First-principles data

Q: What does SG4 give for LiAgAlInS4 (space group I-4)?
A: The calculated smallest direct gap is 1.903 eV.

Q: What does HSE06 give for SrGaTaO5 (space group C2/c) (+0.75% uniaxial strain along [010])?
A: The calculated smallest direct gap is 5.263 eV, the strain energy per atom is 0.397 meV atom⁻¹ and the axial stress under uniaxial loading (tensile positive) is 1.597 GPa.

Task: estimate the PBEsol+D3(BJ) result for ZnGa2S2TeSe (space group #1).
Answer: calculated smallest direct gap 1.443 eV

Q: What does HSE06 give for Cu2ZnGeS4 (space group #40)?
A: The calculated smallest direct gap is 1.682 eV and the median optical excitation energy is 6.849 eV.
When Cu2ZnGeS4 (Pmn21) is measured, the smallest direct gap is 2.38 eV (300 K, electrolyte electroreflectance).

Task: estimate the r²SCAN result for PbSbAsO6 (space group #149).
Answer: calculated smallest direct gap 3.050 eV

Q: What does HSEsol give for CoPSe (space group #14) (biaxial ε∥ = +1.2%, (100) plane)?
A: The calculated smallest direct gap is 1.446 eV.

Task: estimate the PBEsol result for Sr3As2 (space group Fdd2).
Answer: calculated smallest direct gap 0.886 eV

Q: What does r2SCAN+D3(BJ) give for Kr (space group Fm-3m) (at 4 GPa)?
A: The calculated smallest direct gap is 8.410 eV.
Experimentally, Kr (solid, Fm-3m) at ambient pressure has a band gap of 11.6 eV (single crystal).

Task: estimate the GW (G0W0 from r2SCAN) result for Sr2LiO2I (space group #166).
Answer: calculated smallest direct gap 4.326 eV

Q: What does HSE06+D3 give for C18H24N2O4 (space group #2) (external pressure of 2 GPa)?
A: The calculated smallest direct gap is 1.603 eV and the hole effective mass (harmonic mean over directions) is 1.356 m0.

Task: estimate the PBE0 result for K2Se5 (space group C2/m) (at 1 GPa).
Answer: calculated smallest direct gap 2.546 eV

Task: estimate the HSE12 result for Pb3SnHgSe5 (space group #160).
Answer: calculated smallest direct gap 0.815 eV

Q: What does LAK give for CaTiGe2O7 (space group #5)?
A: The calculated smallest direct gap is 3.817 eV.

Q: What does r²SCAN give for Ba2AuP (space group #160)?
A: The calculated smallest direct gap is 1.040 eV.

Q: What does HSE06 give for RbLiCuAs (space group #11)?
A: The calculated smallest direct gap is 1.692 eV.

Q: What does HSE03 give for BaLi4Sb2 (space group R-3m) (+6.75% shear strain between [0001] and [11-20])?
A: The calculated smallest direct gap is 1.489 eV and the median optical excitation energy is 3.697 eV.